Simulation summary

1. L12 Cu3Pt: PW91 volume per atom 12.9 Å³ per atom
2. Hf2CN in P-6m2: DFT (LDA) volume per atom 11.6 Å³ per atom
3. C40 CrSi2 in P6222: PET-OMAD-S (machine-learned potential) volume per atom 11.6 Å³ per atom [experiment: volume 12.02 Å³/atom (diffraction)]
4. VN in P-62m: DFT-PBEsol volume per atom 9.0 Å³ per atom [experiment: VN (Fm-3m): volume 8.82 Å³/atom (293 K, diffraction)]
5. ZnSe, -1% biaxial strain in the (001) plane: AM05 volume per atom 23.0 Å³ per atom [experiment: unstrained ZnSe (F-43m): volume 22.55 Å³/atom (diffraction)]
6. Li2O in Fm-3m, at 5 GPa: DFT-PBE volume per atom 7.9 Å³ per atom [experiment: Li2O (Fm-3m) at ambient pressure: volume 8.22 Å³/atom (diffraction)]
7. fergusonite LaNbO4 in C2/c, at 8 GPa: DFT-PBEsol volume per atom 12.8 Å³ per atom [experiment: LaNbO4 (C2/c) at ambient pressure: volume 13.85 Å³/atom (diffraction)]
8. W7Mo in P-4m2: GFN1-xTB (tight binding) volume per atom 17.8 Å³ per atom
9. rutile-type RuO2, +3% biaxial strain in the (001) plane: DFT-PBE volume per atom 11.2 Å³ per atom [experiment: unstrained RuO2 (P42/mnm): volume 10.45 Å³/atom (diffraction)]
10. rock-salt SrO in Fm-3m, -0.5% biaxial strain in the (111) plane: DFT-PBEsol volume per atom 16.8 Å³ per atom [experiment: unstrained SrO (Fm-3m): volume 14.99 Å³/atom (diffraction)]
11. omeiite (OsAs2) in Pnnm: PET-OMAD-S+D3(BJ) (machine-learned potential) volume per atom 16.4 Å³ per atom [experiment: volume 16.82 Å³/atom (diffraction)]
12. zinc-blende AlP in F-43m, +1% biaxial strain in the (001) plane: GFN1-xTB (tight binding) volume per atom 21.7 Å³ per atom
13. delafossite AgInO2 in R-3m, at 20 GPa: PET-OMAD-S (machine-learned potential) volume per atom 12.9 Å³ per atom [experiment: AgInO2 (R-3m) at ambient pressure: volume 14.63 Å³/atom (diffraction)]
14. BPS4 in I-4: DFT-PBEsol volume per atom 18.5 Å³ per atom [experiment: BPS4 (I222): volume 22.15 Å³/atom (diffraction)]
15. cubic BAs in F-43m, -2.4% biaxial strain in the (001) plane: DFT-r2SCAN volume per atom 13.2 Å³ per atom [experiment: unstrained BAs (F-43m): volume 13.63 Å³/atom (diffraction)]
16. ordered Ge0.25Si0.75 in P3m1: PET-OMAD-S (machine-learned potential) volume per atom 20.6 Å³ per atom
17. MoRu2Al in Fm-3m: DFT (LDA) volume per atom 13.6 Å³ per atom
18. NiSc in Pm-3m, at 12 GPa: PET-OMAD-S (machine-learned potential) volume per atom 13.9 Å³ per atom [experiment: NiSc (Pm-3m) at ambient pressure: volume 15.94 Å³/atom (diffraction)]
19. β-PbO2 in P42/mnm: DFT-PBEsol volume per atom 14.2 Å³ per atom [experiment: volume 13.87 Å³/atom (diffraction)]
20. Mg2CaN2 in P-3m1: MS2 volume per atom 13.0 Å³ per atom
21. TiMoC2 in R-3m: optB88-vdW volume per atom 10.2 Å³ per atom
22. zinc-blende CdSe, -1% biaxial strain in the (001) plane: DFT-PBEsol volume per atom 28.0 Å³ per atom [experiment: unstrained CdSe (P63mc): volume 28.05 Å³/atom (diffraction)]
23. rock-salt TiN in Fm-3m, +0.5% biaxial strain in the (110) plane: GFN1-xTB (tight binding) volume per atom 9.2 Å³ per atom [experiment: unstrained TiN (Fm-3m): volume 9.51 Å³/atom (diffraction)]
24. Lu in P63/mmc: DFT-PBEsol volume per atom 27.4 Å³ per atom [experiment: volume 29.69 Å³/atom (diffraction)]
25. Ba2MgWS6 in Fm-3m: DFT-PBEsol volume per atom 22.5 Å³ per atom
26. RbLaS2 in R-3m: DFT-PBEsol volume per atom 29.8 Å³ per atom [experiment: volume 30.54 Å³/atom (293 K, diffraction)]
27. GaCaO in P4/nmm: r2SCAN+D3(BJ) volume per atom 15.8 Å³ per atom
28. GaSrSiH in P3m1: PET-OMAD-S (machine-learned potential) volume per atom 18.0 Å³ per atom [experiment: volume 19.00 Å³/atom (diffraction)]
29. Ta2IrCu in I4/mmm: DFT (LDA) volume per atom 14.8 Å³ per atom
30. ordered Ga0.5Al0.5P in P3m1, -2% biaxial strain in the (0001) plane: PBEsol+D3 volume per atom 19.7 Å³ per atom
31. Zn2CaN2 in P-3m1: DFT (LDA) volume per atom 11.7 Å³ per atom
32. Be2HgS3 in P3m1: DFT (LDA) volume per atom 16.9 Å³ per atom